r2SCAN+D3(BJ) gives rhombohedral RbK₄AuP₂ (R3̄m, No. 166) (remark: doubtful: it includes the strain energy of another functional's geometry) a formation energy per atom of -0.51 eV per atom.
PBEsol on HSE06 bands + spin-orbit coupling predicts that rhombohedral WSSe (R3m, No. 160) (+1.5% biaxial strain in the (0001) plane) (remark: doubtful) has a spherically averaged electron mobility μn (300 K) of 268.2 cm² V⁻¹ s⁻¹ and an average electron mobility in the strained plane at 300 K of 401.9 cm² V⁻¹ s⁻¹.
r²SCAN gives cubic boron nitride (BN) (F4̄3m, No. 216) (+2.4% uniaxial strain along [111]) a cell volume per atom of 6.0 Å³/atom. When unstrained BN (F-43m) is measured, the volume is 5.91 Å³/atom (diffraction).
r2SCAN+D3(BJ)-ATM gives rhombohedral Ga₅N₂As₃ (R3m, No. 160) (at 12 GPa) a calculated energy gap of 0.00 eV.